Computed values

Within r2SCANh, MgCuP (F-43m) is found to have a computed band gap of 1.70 eV. CaSc2Ru (P4/mmm) was studied in LDA, where its computed band gap equals 0.00 eV. Co2Pt2IrAl (P4mm) was studied in TPSS, where its computed band gap equals 0.00 eV. VTa5Pt2 (P-4m2) was studied in HSE06, where its computed band gap equals 0.00 eV. Within optB88-vdW, Ti4AsInN2 (P-6m2) is found to have a computed band gap of 0.00 eV. Within GAM, cubic distrontium silicide (Fm-3m) (+1.6% biaxial strain in the (001) plane, other dimensions held) is found to have a computed band gap of 0.29 eV. Within LDA, Ti2NbSn (P4/mmm) is found to have a computed band gap of 0.00 eV. B4P3Sb (P3m1) (-0.5% uniaxial strain along [1-100]) was studied in BEEF-vdW (remark: doubtful: the gap is so narrow that the bands may be crossed or inverted), where its computed band gap equals 0.02 eV. Within PBEsol, Hf3TaC4 (P4/mmm) is found to have a computed band gap of 0.00 eV. MgMnSn (P4/nmm) was studied in AM05, where its computed band gap equals 0.00 eV. Ga2AlP2As (Imm2) (+2% biaxial strain in the (010) plane) was studied in mTASK, where its computed band gap equals 2.43 eV. MnFe2 (Cmcm) (+2.4% biaxial strain in the (100) plane, other dimensions held) was studied in mBEEF, where its computed band gap equals 0.00 eV. Within HSE06, HfIr2 (Cmmm) is found to have a computed band gap of 0.00 eV. ordered Cs1.5Na0.5AuAs0.5P0.5 (Pm) was studied in HSE06, where its computed band gap equals 0.87 eV. Within HSE06+D3(BJ), Y2SiBr2 (R-3m) is found to have a computed band gap of 0.41 eV. Within PBEsol+D3(BJ), Ga2AlN3 (I-4m2) (-2.25% biaxial strain in the (110) plane, other dimensions held) is found to have a computed band gap of 2.84 eV. Experiment gives Ga2AlN3 (alloy, P63mc) a band gap of 4.09 eV (film, photoluminescence peak).